Computed values

Mg2FeF6 in P42/mnm by r2SCAN+U, at 300 K with vibrations → r2SCAN+U volume at room temperature including vibrational effects 11.47 Å3/atom
AgMnO4 (silver permanganate) in P21/c by r²SCAN → D_calc 4.66 g/cm3, energy relative to the most stable decomposition products 75 meV/atom, cohesive energy of the solid 3.90 eV atom⁻¹ [observed: density 4.49 g/cm³ (298 K)]
NiSiO3 (nickel metasilicate) in C2/c by r2SCAN+U, without spin-orbit coupling, averaged at 300 K, over all directions → average hole effective mass 3.22 mₑ
MnNi2 in Cmmm, (100)-oriented surface, slab: large by learned potential, on a structure that it relaxed and DFT didn't → ΔE_N* (MLFF energy and relaxation, not DFT-relaxed) -0.77 eV
Sr3Bi2O in Cmcm by r2SCAN+rVV10 → formation energy -1.7 eV atom⁻¹
diopside (CaMgSi2O6) in C2/c by HSE06 → computed energy band gap 7.0 eV
Cu2ZnSiTe2S2 in C2 by r²SCAN → volume per atom 22 Å3/atom
SnTaS2 in P63/mmc by r2SCAN+rVV10 → modulus of rigidity (G) 33 GPa, elastic modulus 87 GPa
SiO2 (silica) in Ibam by r²SCAN → D_calc 2.57 g/cm3, energy relative to the most stable decomposition products -386 meV/atom, cohesive energy of the solid 6.47 eV atom⁻¹ [observed: SiO2 (phase not stated): density 2.65 g/cm³ (crystalline); SiO2 (quartz, P3121): cohesive energy 434 kcal/mol]
MAX-phase Mo2GaC by LDA → bulk modulus B_0 219 GPa
wurtzite-stannite Cu2CdSiSe4, point defect Ag(i) by the study of a defect (r2SCAN, against HSE06's band edges) → E_f(defect) at E_F = (E_V + E_C)/2 for the most favorable chemical potentials 1.32 eV, ΔE_f of the interstitial (E_F at mid-gap, μ of the pure element) 1.32 eV
HfS2 in P-3m1 by r²SCAN → modulus of rigidity (G) 20 GPa, elastic modulus 49 GPa
Tc7Fe3 in P21 by r²SCAN → bulk modulus B_0 248 GPa
AuSn2 in Pbca by r2SCAN+rVV10 → D_calc 9.95 g/cm3, energy relative to the most stable decomposition products -3 meV/atom, cohesive energy of the solid 3.69 eV atom⁻¹, total density of states (TDOS) at E_F 0.29 per eV per atom [observed: density 10.07 g/cm³ (ε, orthorhombic)]
Sc2Te3 in Fddd, (001) surface by the study of adsorption in HSE06+D4 (starting from r2SCAN+rVV10's structures) → HSE06+D4 adsorption energy of oxygen 0.17 eV, HSE06+D4 adsorption energy of sulfur -0.35 eV, HSE06-D4 adsorption energy of O relative to that of S 0.517 eV
HgIn2Se3 in C2/m by r²SCAN → ε_elec from r2SCAN 6.89
Cu2HgSiS4 in Pmn21, Co on Cu's site by the study of a defect (r2SCAN, along one configuration coordinate) → full width at half maximum of the defect emission at room temperature 0.26 eV, defect electron-phonon coupling strength (Huang-Rhys S) 8.5
Ge3N4 in P31c, (0001) surface by r²SCAN (remark: about 0.3 eV less on a face of like energy) → electron affinity χ from a semilocal functional 4.08 eV, semi-local DFT ionization potential (IP) 6.89 eV
Sr3Sc2O6 in I4/mmm, (001)-oriented surface by r²SCAN → γ_surf 0.8 J/m²
SrAu2O4 in I41/a by DD-RSH-CAM with spin-orbit coupling → computed E_g^dir − E_g (DD-RSH-CAM) 0.00 eV
Sb8Se9S3 in P-1, interstitial Cu by the study of a defect (r2SCAN+rVV10, against HSE06's band edges) → E_f(defect) at E_F = (E_V + E_C)/2 for the most favorable chemical potentials 0.40 eV, ΔE_f of the interstitial (E_F at mid-gap, μ of the pure element) 0.15 eV
V4S9Br4 in P4/nmm by HSE06 → computed min. direct gap 1.67 eV
Cu2MgSiSe4 in Pmn21 by r²SCAN → volume per atom 22 Å3/atom [observed: volume 21.98 Å³/atom (293 K, diffraction)]
Ru2NbSi in Fm-3m by r²SCAN (remark: the magnetic order is undecided) → largest site-resolved magnetic moment 0.42 μB, absolute value of the spin polarization at E_F 0.00 %
Ba4AgAuO6 in Cmcm by DD-RSH-CAM with spin-orbit coupling → computed E_g^dir − E_g (DD-RSH-CAM) 0.06 eV
CaMnGe2O6 in C2/c by r²SCAN → elongation of the crystal's equilibrium form 1.23, equilibrium morphology flatness 1.213, surface area fraction of the dominant form on the equilibrium crystal shape 55 %, average surface energy γ_avg of the Wulff particle 0.83 J/m², 5 nm particle formation energy -2.138 eV atom⁻¹, sphericity of the equilibrium crystal shape 0.86
Ga3AlSb4 in P-43m by HSE06+D3 → volume per atom 28 Å3/atom
Ni2CrSe4 in Imma, (011)-oriented surface by r²SCAN → work function 5.7 eV
winstanleyite (titanium tellurite), spin polarization neglected by HSE06 → formation energy -1.5 eV atom⁻¹
AgGa5O8 in F-43m by r²SCAN → formation energy -1.7 eV atom⁻¹
Sc2Mg2Hf in I4/mmm by r²SCAN → modulus of rigidity (G) 38 GPa, elastic modulus 93 GPa
CdAl4P4Se in Cm by r2SCAN+rVV10 → D_calc 3.25 g/cm3, energy relative to the most stable decomposition products 25 meV/atom, cohesive energy of the solid 4.03 eV atom⁻¹